crystal  space group  system  method  remark  result  experiment
Cr2 Dy2 O7  I4₁/a, no. 88  -  PBE+U  -  volume 11.5 Å³ per atom  -
ordered GaSb₀.₂₅As₀.₇₅  P4̄3m, no. 215  -  SevenNet-l3i5 (machine-learned potential)  -  volume 25.2 Å³ per atom  -
ordered Mg₀.₅Zn₀.₂₅Hg₀.₂₅S₀.₂₅Te₀.₇₅  Pmm2, no. 25  under biaxial strain of +1% in the (001) plane, other dimensions fixed  r2SCAN meta-GGA  -  hole mass (harmonic mean over directions) 0.557 m_e; energy relative to the unstrained cell 1.742 meV/atom; mean in-plane stress, positive in tension 0.946 GPa  -
Zn4SeTe3  R3m  -0.75% uniaxial strain along [0001]  PET-MAD-S 1.6 (machine-learned potential)  -  energy relative to the unstrained cell 0.409 meV/atom; uniaxial stress, positive in tension -0.632 GPa  -
In3 La1  P4/mmm, no. 123  lattice fixed to that of Li₃La  PET-OMAD-S (machine-learned potential)  -  shear modulus (Hill average) 24.12 GPa; Young's modulus (Hill average) 62.83 GPa; elastic constant C11 100.4 GPa; elastic constant C12 85.01 GPa; elastic constant C13 24.94 GPa; elastic constant C33 58.25 GPa  -
Al1 Ga1 N1 P1  Pm, no. 6  +0.75% [001]/[100] shear strain  DFT (PBE)  -  calculated band gap 0.00 eV  -
ordered ZnTe₀.₅S₀.₂₅Se₀.₂₅  Amm2, no. 38  6 GPa  DFT (PBEsol)  -  calculated smallest direct gap 0.954 eV  -
Cd2 Rh1  P4/mmm, no. 123  under biaxial strain of +1.6% in the (001) plane, other dimensions fixed  DFT (PBEsol)  -  mean distance to the nearest neighbour 2.741 Å; shortest distance from Cd to its first shell of neighbours 2.741 Å; longest distance from Cd to its first shell of neighbours 3.245 Å  -
Ca3 Se1 Te2  P6̄m2, no. 187  -  DFT (PBEsol)  without LO-TO splitting  top optical phonon 255 cm⁻¹  -
ε-FeSi  P213  -2% biaxial strain in the (111) plane  r2SCAN meta-GGA  -  lattice constant a 4.363 Å; density 6.719 g/cm³; mean distance to the nearest neighbour 2.238 Å; shortest distance from Fe to its first shell of neighbours 2.229 Å; longest distance from Fe to its first shell of neighbours 2.724 Å; strain normal to the (111) plane 1.106 %  unstrained FeSi (P213): a = 4.483 Å, density = 6.1 g/cm³ (300 K)
magnesium iodide  -  sheet  HSE06 hybrid DFT  -  calculated band gap 4.85 eV  -
Cu2 La2 O6 Sr1  I4/mmm, no. 139  -2% [100] uniaxial strain  SevenNet-l3i5 (machine-learned potential)  -  volume 13.5 Å³ per atom  -
Co3 Si2  P6̄m2, no. 187  lattice fixed to that of Ru₃Si₂  WC  -  calculated band gap 0.00 eV  -
zinc-blende InAs  F-43m  +2% biaxial strain in the (001) plane  revPBE  -  volume 30.8 Å³ per atom  unstrained InAs (F-43m): volume = 27.79 Å³/atom (diffraction)
In1 Zn1  P6̄m2, no. 187  -  DFT (PBE)  without LO-TO splitting  top optical phonon 156 cm⁻¹  -
Cu1 Mg4 O5  I4/mmm, no. 139  -  DFT (PBEsol)  -  lattice constant a 2.973 Å; lattice constant c 21.03 Å; density 4.302 g/cm³; mean distance to the nearest neighbour 2.091 Å; shortest distance from O to its first shell of neighbours 2.069 Å; longest distance from O to its first shell of neighbours 2.131 Å  -